Simulation summary

| Compound | Symmetry | Case | Functional | Remark | V/N [Å3/atom] | experiment |
|---|---|---|---|---|---|---|
| AsSe2 | #12 | at 8 GPa | r2SCAN+D3(BJ) | - | 20 | - |
| Au4W | #87 | +1% [100] uniaxial strain | PET-MAD-S 1.6 (machine-learned potential) | - | 17 | - |
| CuInPd2 | #123 | -1% isotropic strain within the (110) plane | PET-OMat-S (machine-learned potential) | - | 16 | - |
| In4Ni3PdSr4 | #6 | - | r²SCAN | - | 24 | - |
| Cu2HgSnTe4 | #39 | - | BLYP | - | 33 | - |
| C13H16Ru | #2 | at 2 GPa | rVV10 | - | 8 | C13H16Ru (P-1) at ambient pressure: volume = 8.54 Å³/atom (100 K, diffraction) |
| Al3Co4Ti | #139 | at 9 GPa | r²SCAN | - | 11 | - |
| MoPt4Rh3 | #139 | - | PET-OMat-S (machine-learned potential) | - | 15 | - |
| PdSe | P63mc | - | LDA | - | 21 | PdSe (P42/mbc): volume = 19.50 Å³/atom (153 K, diffraction) |
| Al3Co2Fe7 | #71 | Immm ordering, 33% unlike pairs | EAM (force field) | - | 12 | - |
| Co2AlSi | Fm-3m | spins alternating (001) planes | r²SCAN | - | 11 | - |
| Cu4GaY5 | #123 | at 1 GPa | GGA-PBEsol | - | 20 | - |
| PbTe2 | #140 | - | HSE06 | - | 33 | - |
| SrTa2O6 | P-31m | - | r²SCAN | - | 14 | SrTa2O6 (Pnma): volume = 13.12 Å³/atom (diffraction) |
| CdZnSSe | P63mc | - | Stillinger-Weber (force field) | - | 24 | - |
| Mo4Ti5 | #164 | - | r²SCAN | - | 16 | - |
| Co2RhSc3 | #139 | - | GGA-PBEsol | - | 15 | - |
| D022 VAl3 | I4/mmm | - | PET-OMAD-S (machine-learned potential) | - | 14 | - |
| Ag6GaHg | #123 | - | vdW-DF3-opt2 | - | 18 | - |
| PbPd7 | #225 | at 8 GPa | GFN1-xTB (tight binding) | - | 16 | - |
| Ag2CuIn2 | #107 | - | AM05 | - | 18 | - |
| NiO4Y2 | #139 | - | HISS | - | 12 | - |
| TiMnCoGa | F-43m | -1.6% biaxial strain in the (001) plane | r²SCAN | doubtful | 13 | - |
| Ba2CaO6Ta | #12 | - | GGA-PBEsol | - | 15 | - |